1. VCrPt6 (P4/mmm): BEEF-vdW net spin moment 0.49 μB/atom
2. C10H15N3O8 (P1), at 2 GPa: HSE06+D3 V/N 7.8 A^3/atom; vs expt.: C10H15N3O8 (P1) at ambient pressure: volume = 8.78 Å³/atom (291 K, diffraction)
3. zinc blende BeS (F-43m), biaxially strained by +2% in the (001) plane: SevenNet-l3i5 (machine-learned potential) ΔE vs. the undeformed cell 4.740 meV per atom, direction-averaged in-plane stress σip (positive for tension) 2.573 GPa
4. Nb2Au (C2/m): hybrid DFT (HSE06) E_f -0.06 eV/atom
5. LuTeF (P-1), lattice fixed to that of InTeF: HSE06+D3(BJ) theoretical minimum direct energy gap 3.087 eV
6. MoRu5Si4 (P4/mmm): MACE-MPA-0 (machine-learned potential) V/N 13.1 A^3/atom
7. La4Au3Ag (Pmm2): DFT (r2SCAN) (remark: without LO-TO splitting) highest optical phonon frequency at Γ 120 cm⁻¹
8. Sr4CoAg3 (R-3m): hybrid DFT (HSE06) (remark: not the ground state) electronic DOS in a window of about ±0.2 eV centered on the Fermi energy 0.763 states/eV per atom, spin polarization around the Fermi energy -4.54 %, maximum atom-resolved spin moment 2.058 μB
9. Ba6InBiSb (P-6): r²SCAN+D3(BJ) electronic DOS in a window of about ±0.2 eV centered on the Fermi energy 0.905 states/eV per atom
10. FePt4Pd (P4/mmm), parallel spins: DFT (PBEsol) (remark: doubtful) net spin moment 0.59 μB/atom
11. LiAgSiSSe2 (P2_1): SOGGA11-X theoretical minimum direct energy gap 4.960 eV, median optical excitation energy 8.915 eV
12. matlockite-type GdOCl, uniaxial [001] strain of -3%: GAM maximum atom-resolved spin moment 6.742 μB, ΔE vs. the undeformed cell 2.557 meV per atom, uniaxial tensile stress (negative in compression) -1.308 GPa